At the EAM (force field) level, A15 AuZr3 ((110)-plane biaxial strain: -3%) shows a cell volume per atom of 22.7 Å³/atom. As measured, unstrained AuZr3 (Pm-3n) has a volume of 20.64 Å³/atom (diffraction).
At the PBEsol level, AgPbBi2Te4 (space group P2/m) (at 2 GPa) shows an a-axis length of 7.480 Å, a unit-cell edge length b of 4.556 Å, a lattice constant c of 7.440 Å, a volumetric mass density of 8.755 g/cm3, a mean NN distance of 3.039 Å and a ⟨dNN⟩ (Pb site, 6-fold coordination) of 3.108 Å.
At the PET-OMat-S (machine-learned potential) level, Al2BCMn6 (space group R-3m, #166) shows a lowest optical phonon frequency at Γ (imaginary shown as negative) of 119.9 cm-1.
According to r²SCAN, LaSr3Pd (space group I4mm) has an incompressibility of 17 GPa.
At the LDA (VWN) level, Co2Si6Ti (space group P-3m1, #164) shows a DOS near EF (about ±0.2 eV) of 0.361 states/eV per atom.
At the r²SCAN level, Mg3Se4Sn (space group I-42m, #121) shows a volumetric mass density of 3.649 g/cm3, a mean NN distance of 2.617 Å, an a-axis length of 6.170 Å, a lattice constant c of 12.13 Å and a ⟨dNN⟩ (Mg site, 4-fold coordination) of 2.586 Å.
At the PBEsol level, BaIr2Sn5 (space group Immm) shows a ΔHf of -0.36 eV atom⁻¹.
According to r²SCAN, HfO6Sr2Ti (space group I4/m, #87) (sheared by +3% between the [001] and [110] axes) has an energy relative to the unstrained structure of 2.981 meV per atom and a shear stress of 2.796 GPa.